peroxide O-O bond arising from self-trapping of holes (net charge +2) in the amorphous In₂O₃ network, on atoms within a few Å of an O site at the top of the valence band, originally bonded to In at 2.09 Å, In at 2.15 Å, In at 2.25 Å
functional: HSE
remark: a learned potential made the glass; not checked against measurements, and a related check on crystals missed; a single hole may be bound too weakly; one site in one model; includes a lasting rearrangement of the glass
effective two-electron correlation energy (U_eff): -0.66 eV

L12 ScRh₃
functional: GGA-PBEsol
unit-cell edge length a: 3.8716 angstrom
measured: a = 3.9 Å (diffraction)

CCCCC* → CCC* + C2* reaction on silicon-terminated IrSi(011) (axes b < a < c)
functional: harmonic transition-state theory on r²SCAN+rVV10//rev-vdW-DF2
remark: the same calculation in rev-vdW-DF2 missed its lab check on barriers
log10(k_f/s⁻¹) at 200 °C: -3.4
log10(k_f/s⁻¹) at 300 °C: -0.7
log10(k_f/s⁻¹) at 400 °C: 1.3
log10 of the backward rate constant in site⁻¹ s⁻¹ at 300 °C and unit coverages: 4.4

a single Ta adatom on bare α-Al2O3(0001), unreacted with the surface
functional: HSE06+D3(BJ)//r²SCAN+rVV10
remark: the same calculation in r2SCAN+rVV10 missed its lab check
binding energy relative to the free atom (positive = bound): 3.67 eV

Hf(NEtMe)4 adsorbed on Mo(110), with half a layer of O in threefold hollows (2×1), coverage 0.55 per nm², intact
functional: vdW-DF2
remark: not checked against measurements; at best metastable, as a reacted form is lower in r2SCAN+rVV10
binding energy to the surface (negative if bound): -1.32 eV

cubic cerium(IV) oxide [Fm-3m], fluorite-type structure, in tension along [110], other stresses relaxed
functional: HSE06 on r²SCAN geometries
remark: past the first instability in r2SCAN; on a coarse k-mesh that may miss the band edges
energy gap E_g at the strain of maximum r2SCAN stress: 3.52 eV

gaseous SiH2I, name: iodosilyl radical
functional: ωB97M-V//ωB97X-D3(BJ)
remark: not checked against measurements
IP_vert: 8.35 eV
VEA: 1.47 eV
EA_ad: 2.26 eV
negative-ion vertical detachment energy: 2.80 eV

indium vacancy with 3 incorporated hydrogen atoms near the interface of amorphous HfO₂ on amorphous In₃GaZn₂O₈, 3.2 Å into the amorphous In3GaZn2O8 from interface 1
functional: HSE
remark: one site in one model; the glass itself may hold the carrier; this method missed its lab check
(+2/0) charge transition level above the VBM of amorphous In₃GaZn₂O₈: 0.62 eV